Calculated properties

formula  symmetry  case  experiment  method  remark  result
GeSi7C8  P3m1  [0001] axis strained uniaxially by -1.5%  -  GGA-PBE  -  average volume per atom 10.6 Å³/atom
L10 NiFe  P4/mmm  under an applied pressure of 10 GPa  NiFe (P4/mmm) at ambient pressure: volume 11.49 Å³/atom (diffraction)  SevenNet-l3i5 (machine-learned potential)  -  average volume per atom 10.7 Å³/atom
thortveitite-type Sc2Si2O7  -  (001) plane strained biaxially by -2%  -  GGA-PBEsol  -  strain energy per atom 7.273 meV per atom; mean in-plane stress σ∥ (positive = tensile) -4.880 GPa
CdZnSe2  P-4m2  -  -  PET-MAD-S 1.6 (machine-learned potential)  without LO-TO splitting  ω_max(Γ) 198 cm^-1
LaMg2  P6_3/mmc  at the lattice parameters of CaMg2  -  GGA-PBEsol  -  mean nearest-neighbor separation 3.196 Å; ⟨d⟩ from the La site to its 16 NNs 3.653 Å
In2GaAlP4  R3m  [11-20] axis strained uniaxially by +2.4%  -  GFN1-xTB (tight binding)  -  average volume per atom 24.1 Å³/atom
Cs3FBr2  P-6m2  -  -  r²SCAN  doubtful  hole effective mass (harmonic mean over directions) 3.433 m0
CoNbMo2O10  P4mm  -  -  PET-OMat-S (machine-learned potential)  -  average volume per atom 14.6 Å³/atom
Cs2Mg3N2S  P6/mmm  -  -  PET-OMat-S (machine-learned potential)  -  Hill shear modulus 6.27 GPa; VRH Young's modulus 17.28 GPa; c11 63.55 GPa; c12 55.39 GPa; c13 1.85 GPa; c33 23.14 GPa
AuBe  Pm-3m  -  -  TPSS  -  E_form -0.13 eV/atom
Fe2Pt3Ni3  P4mm  (001) plane strained biaxially by -1.5%  -  GGA-PBEsol  -  lattice parameter a 3.689 Å; unit cell dimension c 7.306 Å; ρ 14.58 g/cm^3; mean nearest-neighbor separation 2.521 Å; shortest Pt–neighbor distance in the first coordination shell 2.553 Å; maximum distance from Pt to its first-shell neighbors 2.755 Å
Sm2Co3C6  Cmmm  -  -  GGA-PBE  -  E_form 0.17 eV/atom
Pb2SeTe  R-3m  -  -  r²SCAN  -  average volume per atom 32.1 Å³/atom
SnPtS4  C2/m  +3% biaxial strain in the (001) plane  -  optB88-vdW  -  strain energy per atom 11.88 meV per atom; mean in-plane stress σ∥ (positive = tensile) 2.744 GPa
cubic ZnS  -  [001] axis strained uniaxially by -0.8%  unstrained ZnS (F-43m): highest zone-centre phonon 277.5 cm⁻¹ (16 K, Raman scattering)  Stillinger-Weber (force field)  without LO-TO splitting  ω_max(Γ) 475 cm^-1
MnHgS2  P3m1  -  -  DFT-LDA  not the ground state  calculated bandgap 0.00 eV
D022 VNi3  -  -  volume 11.31 Å³/atom (diffraction)  MEAM (force field)  -  average volume per atom 12.0 Å³/atom
Ba2ZrRuO6  Fm-3m  under an applied pressure of 1.5 GPa  -  GGA-PBEsol  -  average volume per atom 13.4 Å³/atom
Sn2STe  -  sheet, +4% biaxial strain in its plane  -  PET-OMat-S (machine-learned potential)  without LO-TO splitting  ω_max(Γ) 277 cm^-1
WMoSTe3  P3m1  (0001) plane strained biaxially by -1.2%  -  rev-vdW-DF2  -  average volume per atom 22.8 Å³/atom
Ba2LaNbO6  C2/m  +2% biaxial strain in the (001) plane  -  HSE06@PBE  -  calculated bandgap 5.02 eV
In2TeSe  -  sheet  -  GGA-PBE  without LO-TO splitting  ω_max(Γ) 209 cm^-1
K4CdP2  R-3m  [11-20] axis strained uniaxially by -0.8%  -  r²SCAN  -  lowest zone-centre optic mode frequency (negative when imaginary) 52.39 cm^-1
CdZn3Se3Te  Pmm2  -  -  PET-OMAD-S+D3(BJ) (machine-learned potential)  -  bulk modulus B 61 GPa
BiMnO3  R3  -  BiMnO3 (phase not stated): saturation moment per atom 0.72 μB (polycrystal, bulk)  GGA-PBEsol  not the ground state  net magnetic moment μ 0.20 μB per atom
LaYAl2O6  P4/mmm  -  -  GGA-PBE  -  lattice parameter a 5.335 Å; unit cell dimension c 3.763 Å; ρ 5.856 g/cm^3; mean nearest-neighbor separation 2.038 Å; shortest O–neighbor distance in the first coordination shell 1.881 Å; maximum distance from O to its first-shell neighbors 1.887 Å
rhombohedral AlLaO3  -  at the lattice parameters of AlInO3  -  SCAN  -  electron effective mass 0.51 m0
Ru2MoSi6  Immm  -  -  PET-OMat-S (machine-learned potential)  -  Hill shear modulus 65.90 GPa; VRH Young's modulus 175.8 GPa; VRH Poisson's ratio 0.334; aggregate compressional wave velocity VP 6.429 km/s; transverse sound velocity vt of the polycrystalline aggregate 3.210 km/s; Debye temperature ΘD from the average sound velocity 450.7 K
K5NaSe3  P-62m  under an applied pressure of 1.5 GPa  -  GGA-PBE  -  average volume per atom 33.7 Å³/atom
GaAlNP  Pmm2  -  -  SevenNet-0 (machine-learned potential)  -  Hill shear modulus 35.95 GPa; VRH Young's modulus 94.74 GPa; VRH Poisson's ratio 0.318; Vickers hardness HV from an empirical formula 5.428 GPa; aggregate compressional wave velocity VP 5.998 km/s; transverse sound velocity vt of the polycrystalline aggregate 3.100 km/s
RbSn2P3O12  R-3  -0.8% uniaxial strain along [0001]  -  GGA-PBEsol  -  strain energy per atom 0.395 meV per atom; uniaxial stress σ (positive in tension) -0.985 GPa
Cd2Ge2N3I3  R3  -  -  r²SCAN  -  DOS within ~0.2 eV of EF 0.221 states/eV per atom